DFT results

* chromium titanium hafnium nitride CrTi2HfN4 in Cm: WC net magnetic moment μ 0.11 Bohr magnetons per atom
* ordered Mo0.5W0.5FePt2 in P4/mmm, 1 + 1 superlattice: DFT (PBEsol) net magnetic moment μ 0.82 Bohr magnetons per atom
* cobalt ruthenium antimonide CoRu2Sb in P4/mmm: DFT (PBEsol) (remark: not the ground state; doubtful) net magnetic moment μ 0.41 Bohr magnetons per atom
* Heusler FeCo2Ge in Fm-3m: DFT-LDA net magnetic moment μ 1.40 Bohr magnetons per atom [experiment: saturation moment per atom = 1.42 μB (polycrystal, saturation magnetisation at 5 K)]
* tetragonal rutile vanadium dioxide: WC net magnetic moment μ 0.33 Bohr magnetons per atom
* Ni2Pd3Au intermetallic in Cmmm: DFT (r2SCAN) net magnetic moment μ 0.42 Bohr magnetons per atom
* Co4Fe2AlGa in Pmmn, 2 + 2 superlattice: HISS net magnetic moment μ 1.41 Bohr magnetons per atom
* Co2NiCuAl2In2 in Pmm2, 1 + 1 superlattice: DFT (r2SCAN) net magnetic moment μ 0.21 Bohr magnetons per atom
* MnFe3PdNi in Pm: hybrid DFT (HSE06) net magnetic moment μ 2.32 Bohr magnetons per atom
* LaCmCl6 in P-6: PBEsol+U net magnetic moment μ 0.88 Bohr magnetons per atom
* Mn4Al2InGa in P4/mmm, 1 + 1 superlattice: rVV10 net magnetic moment μ 1.19 Bohr magnetons per atom
* Cu3 Fe1 S2 Se2 in P-42m, 2 + 2 superlattice: DFT (r2SCAN) net magnetic moment μ 0.38 Bohr magnetons per atom
* uranium bismuth telluride UBiTe in P4/nmm: PBEsol+SOC net magnetic moment μ 0.73 Bohr magnetons per atom [experiment: saturation moment per atom = 0.7333 μB (single crystal, along c, 2 K, VSM magnetisation against field)]
* L12 TmAl3: DFT (PBEsol) net magnetic moment μ 0.31 Bohr magnetons per atom
* Sc4Co3Ga intermetallic in P4/mmm: DFT (r2SCAN) net magnetic moment μ 0.15 Bohr magnetons per atom
* As1 Mn1 Te2 in R-3m, 1 + 1 superlattice: TM net magnetic moment μ 1.10 Bohr magnetons per atom
* U2SbAsSe2 in P21/m, 2 + 2 superlattice: LDA+SOC net magnetic moment μ 0.53 Bohr magnetons per atom
* Fe1 Sc1 Se1 Si1 in C2/m, 2 + 2 superlattice: DFT (PBEsol) net magnetic moment μ 0.43 Bohr magnetons per atom
* Ni4CuAu intermetallic in P-3m1, 2 + 2 superlattice: DFT (PBEsol) net magnetic moment μ 0.35 Bohr magnetons per atom
* gadolinium bismuth oxide Gd2BiO2 in I4/mmm: DFT (r2SCAN) net magnetic moment μ 2.80 Bohr magnetons per atom
* Ti2MoCo intermetallic in P4/mmm: DFT (r2SCAN) net magnetic moment μ 0.12 Bohr magnetons per atom
* copper iron sulfide Cu3FeS4 in P-43m: DFT-LDA net magnetic moment μ 0.38 Bohr magnetons per atom
* Ta2Nb2Mn3Fe intermetallic in Pmm2, 4 + 4 superlattice: DFT (r2SCAN) (remark: doubtful: differences from other cells or methods may come from unequal k-meshes, smearings or other settings) net magnetic moment μ 0.12 Bohr magnetons per atom
* europium zinc silicide EuZnSi in P6_3/mmc: mBEEF net magnetic moment μ 2.34 Bohr magnetons per atom